Bi2Sb2S3Te3 (space group Cm), +1% biaxial strain in the (010) plane by PBE+D3(BJ) => hole mass (harmonic mean over directions) 0.203 m_e, energy relative to the unstrained cell 1.085 meV/atom, mean in-plane stress, positive in tension 0.613 GPa
orthorhombic ordered NiIn0.5Al1.5 (space group Fmm2, #42) by vdW-DF => volume 16 Å³ per atom
bct Sn (space group I4/mmm) by DFT-r2SCAN => volume 27 Å³ per atom [lab value: volume = 29.51 Å³/atom (diffraction)]
monoclinic Ge2Sb2Se2Te3 (space group Cm, #8) by MACE-MPA-0 (machine-learned potential) (remark: without LO-TO splitting) => highest zone-center phonon frequency 179 cm⁻¹
orthorhombic CdO3Sn (space group Pnma, #62) by DFT-PBE => mean electron effective mass 0.14 electron masses
RhCo3 (space group P-6m2) by SCAN => net magnetic moment 1.5 μB per atom
As2S3, sheet, -1% uniaxial strain in its plane, at right angles to a shortest lattice vector by DFT-PBEsol => ionization potential 5.7 eV
B2 LuIr (space group Pm-3m), +1% biaxial strain in the (001) plane, other dimensions held by DFT-r2SCAN => theoretical band gap 0.0 eV
HfSTe, two-dimensional structure by DFT-PBE => work function 4.9 eV
hexagonal CdSe3Zn2 (space group P63mc, #186) by LDA+U (remark: doubtful: it includes the strain energy of another functional's geometry) => energy relative to the P3m1 order with 33% unlike pairs -0.007 meV/atom
BaPbRu2O6 (space group Imm2) by DFT-HSE06 => net magnetic moment 0.4 μB per atom
tetragonal BaCaO6Zr2 (space group P4/mmm, #123), initial space group P4/mmm, form 1 by DFT-PBEsol => formation energy -3.3 eV per atom
cubic H2Lu (space group Fm-3m, #225), constrained to the LaH2 lattice by DFT-PBE => density of states within about 0.2 eV of the Fermi level 0.258 states/eV per atom, mean Fermi velocity 6.094 10⁵ m/s, shear modulus (Hill average) 23.73 GPa, Young's modulus (Hill average) 45.25 GPa, elastic constant C11 51.02 GPa, elastic constant C12 -4.81 GPa
tetragonal Al2Ga3InN6 (space group P-4m2, #115) by PBE+D3 (remark: doubtful) => hole mass (harmonic mean over directions) 0.507 m_e
hexagonal GeNi3Pd3Si2 (space group P-6, #174), under biaxial strain of +1.6% in the (0001) plane by DFT-PBEsol => lattice constant a 6.248 Å, lattice constant c 3.382 Å, density 9.065 g/cm³, mean distance to the nearest neighbour 2.380 Å, shortest distance from Si to its first shell of neighbours 2.314 Å, longest distance from Si to its first shell of neighbours 2.489 Å
orthorhombic N3PSi (space group Amm2, #38) by DFT-PBE => mean electron effective mass 0.52 electron masses